Al4GeO8 (C2/m, monoclinic), uniaxial strain ε = -1% along [100] by PBEsol -> mean atomic volume 9.9 A^3/atom
GeSn4C (Cm, monoclinic) by r2SCAN+SOC -> DOS near EF (about ±0.2 eV) 0.120 states/eV per atom
Sn3As2SeS5 (P1, triclinic), +0.5% biaxial strain parallel to (010) by PBEsol -> lowest ω_opt(Γ) (< 0 if imaginary) 36.65 cm-1
Mg2HfRh4In (P4/mmm, tetragonal) by r2SCAN -> E_f -0.79 eV atom⁻¹
YGaAl3N5 (Imm2) by LDA (remark: doubtful) -> hole conductivity effective mass (directional harmonic mean) 1.191 m_e
Ba3MoO6 (C2/m, monoclinic), +2% biaxial strain parallel to (010) by PBEsol -> energy difference ΔE with respect to the unstrained lattice 6.293 meV atom⁻¹, mean in-plane stress σ∥ (positive = tensile) 2.951 GPa
AgAlS2 (P42/m, tetragonal), with the lattice vectors of AgAlSe2 by r2SCAN -> computed smallest valence-to-conduction band gap at the same k-point 3.433 eV; vs observed: unstrained AgAlS2 (I-42d): band gap 3.13 eV (single crystal, room-temperature gap)
RbOsF6 (R-3, rhombohedral) by HSE06 (remark: without LO-TO splitting) -> top zone-centre optical mode 694 cm-1
NaYO2 (P63/mmc, hexagonal) by PBEsol -> mean atomic volume 13.9 A^3/atom; vs observed: NaYO2 (C2/c): volume 13.62 Å³/atom (diffraction)
wurtzite ZnS (P63mc), -3% uniaxial strain along [1-100] by PET-OMAD-S+D3(BJ) (machine-learned potential) -> energy difference ΔE with respect to the unstrained lattice 4.969 meV atom⁻¹, σ (uniaxial, tension positive) -2.743 GPa
Mg2NiZn (Fm-3m, cubic) by PBEsol -> mean atomic volume 15.1 A^3/atom
ordered Cs2AuSb0.5As0.5 (Amm2, orthorhombic) by r2SCAN+rVV10+SOC -> electron effective mass m* 0.44 m_e
Sc4Se3STe2 (C2) by PBEsol -> electron effective mass m* 0.43 m_e
rhombohedral LaAlO3, -3% biaxial strain parallel to (0001) by r2SCAN (remark: without LO-TO splitting) -> top zone-centre optical mode 831 cm-1
ordered Ge0.5Si0.5C (P-6m2, hexagonal), at a pressure of 6 GPa by GFN1-xTB (tight binding) -> computed smallest valence-to-conduction band gap at the same k-point 2.159 eV
SbS2 (C2, monoclinic) by r2SCAN+D3(BJ) (remark: without LO-TO splitting) -> top zone-centre optical mode 485 cm-1